Computed values

## O3-NaScO2, -2.4% uniaxial strain along [0001]
DFT-PBE results
remark: without LO-TO splitting
highest-frequency Γ mode without LO–TO splitting: 522 cm-1

## Ti4CN3 in Pm-3m, at 2.5 GPa
BLYP results
average volume per atom: 10.0 Å3/atom

## In2GaAl5N8 in P3m1, +1.6% biaxial strain in the (0001) plane
LAK results
reciprocal of the direction-averaged inverse hole effective mass: 0.880 m_0

## TiReS4 in P-6m2, at 2 GPa
PBE+D3(BJ) results
average volume per atom: 17.0 Å3/atom

## MgMn6Sn6 in P6/mmm, +1% biaxial strain in the (0001) plane
DFT-PBEsol results
lattice parameter a: 5.416 Å
unit-cell edge length c: 8.749 Å
calculated density: 7.965 g/cm3
average nearest-neighbor distance: 2.712 Å
shortest bond length from Mn to its first coordination sphere: 2.682 Å
maximum first-shell Mn–neighbour separation r_max: 2.786 Å
observed: unstrained MgMn6Sn6 (P6/mmm): a = 5.52, c = 9.043 Å (powder XRD)

## GeTeS4 in Cmmm
MACE-MPA-0 (machine-learned potential) results
remark: without LO-TO splitting
highest-frequency Γ mode without LO–TO splitting: 284 cm-1

## CsAuCuCl3 in Ama2
DFT-HSE06 results
calculated VBM–CBM gap: 2.40 eV

## CuGe4Se2Te3 in Cm
PW91 results
remark: doubtful: it includes the strain energy of another functional's geometry
formation energy per atom: -0.08 eV atom⁻¹

## MgCd5S6 in P3m1
DFT-PBEsol results
calculated density: 4.425 g/cm3
average nearest-neighbor distance: 2.502 Å
lattice parameter a: 4.109 Å
unit-cell edge length c: 19.99 Å
average nearest-neighbor distance at the 4-coordinate S site: 2.511 Å

## Li2SrTa2O7 in I4/mmm, +1.2% biaxial strain in the (001) plane
DFT-PBE results
minimum optical phonon frequency ω_min at the Γ point (imaginary modes negative): 48.56 cm-1

## ordered Ga0.5Al0.5As in P3m1, +2% biaxial strain in the (0001) plane
mBJ results
calculated VBM–CBM gap: 1.30 eV

## CrMnP2S6 in C2
rev-vdW-DF2 results
average volume per atom: 18.9 Å3/atom

## ordered Mg0.5Zn0.5O in Cm, -0.75% uniaxial strain along [100]
PET-OMAD-S (machine-learned potential) results
average volume per atom: 11.8 Å3/atom

## PbTi2NbO6 in P4/mmm
DFT-r2SCAN results
formation energy per atom: -2.31 eV atom⁻¹

## Al3B5N8 in Pmm2, at 6 GPa
rev-vdW-DF2 results
maximum first-shell N–neighbour separation r_max: 1.706 Å
(V − V0)/V0: -10.73 %

## CsPbClI2 in Pmmm
DFT-PBE results
compression modulus: 15 GPa